Task: estimate the MACE-MPA-0+D3(BJ) (machine-learned potential) result for cubic perovskite strontium metasilicate (-1.5% uniaxial strain along [110]).
Answer: mean atomic volume 9.8 Å^3/atom
Experiment gives unstrained SrSiO3 (C2/c) a volume of 14.92 Å³/atom (293 K, diffraction).

Task: estimate the r2SCAN+SOC result for Ti2MoAu (P4/mmm).
Answer: mean atomic volume 16.2 Å^3/atom

Task: estimate the DFT-HSE06 result for MgPb3Se5Sn (R3m).
Answer: mean atomic volume 27.2 Å^3/atom

Task: estimate the PET-OMat-S (machine-learned potential) result for GaAl2As2Sb (I-4m2) (+1.5% uniaxial strain along [100]).
Answer: mean atomic volume 26.0 Å^3/atom

Q: What does SevenNet-l3i5 (machine-learned potential) give for CsI4In2Tl (P2/m) (+0.5% uniaxial strain along [010])?
A: The mean atomic volume is 47.9 Å^3/atom.

Task: estimate the DFT-r2SCAN result for AsNaS2 (C2/c).
Answer: mean atomic volume 22.5 Å^3/atom
When AsNaS2 (P21/c) is measured, the volume is 23.00 Å³/atom (diffraction).

Task: estimate the PET-MAD-S 1.6 (machine-learned potential) result for Cl4Pb5Si2Sr (C2/m).
Answer: mean atomic volume 31.2 Å^3/atom

Q: What does MS1 give for Al6TiZr (P-6m2)?
A: The mean atomic volume is 16.7 Å^3/atom.